First-principles data

HSE06 gives Nb2C (space group P-3m1) an average volume per atom of 13.9 Å3/atom. PET-OMAD-S+D3(BJ) (machine-learned potential) predicts that Ag<sub>2</sub>HgSnSe<sub>4</sub> (space group I-42m) has an enthalpy of formation of -0.12 eV atom⁻¹. SevenNet-0+D3(BJ) (machine-learned potential) predicts that SrCaI<sub>4</sub> (space group P2/m) (+2% (100) biaxial strain) has an E<sub>strained</sub> − E<sub>unstrained</sub> of 2.776 meV/atom and an average in-plane stress (tensile positive) of 0.513 GPa. HSE06 predicts that MgZnO<sub>2</sub> (space group C2/m) (5 GPa) has a calculated energy gap of 4.21 eV. In the lab, MgZnO2 (alloy, P63mc) shows a band gap of 4.5 eV (film).